Simulation summary

Hf2S (P63/mmc), -2.4% biaxial strain in the (10-10) plane by r²SCAN → volume 18.9 Å³ per atom
KZnSb (P63/mmc) by r²SCAN → volume 31.2 Å³ per atom [experiment: volume = 31.24 Å³/atom (diffraction)]
Al4GeO8 (C2/m), +2% uniaxial strain along [100] by r²SCAN → energy relative to the unstrained cell 2.064 meV/atom, uniaxial stress, positive in tension 3.379 GPa
hexagonal Ca3NSb (P63/mmc) by r²SCAN50 → calculated smallest direct gap 3.559 eV
Pb2Sn2Se3Te (Cm) by r²SCAN → energy of formation -0.50 eV per atom
orthorhombic InB4P3As2 (Imm2) by PET-OMAD-S (machine-learned potential) → elastic Debye temperature 583.1 K
monoclinic HfSi4C5 (Cm) by HSE → volume 11.5 Å³ per atom
monoclinic Mg2BrI3 (Pm) by LDA → hole mass (harmonic mean over directions) 0.620 m_e, shear modulus (Hill average) 10.66 GPa, Young's modulus (Hill average) 26.90 GPa, Poisson's ratio (Hill average) 0.261
PdAu2Zn2 (R-3m), -1% biaxial strain in the (0001) plane by GGA-PBEsol → volume 15.0 Å³ per atom
monoclinic Cd2Sn3O8 (C2/m) by r²SCAN+D3(BJ) → energy of formation -1.69 eV per atom
cubic LiZrRhSi (F-43m) by LDA (remark: doubtful) → hole mass (harmonic mean over directions) 0.951 m_e
trigonal TlCdAsCl6 (P312), on the lattice of TlCdSbCl6 by r²SCAN (remark: without LO-TO splitting) → top optical phonon 248 cm⁻¹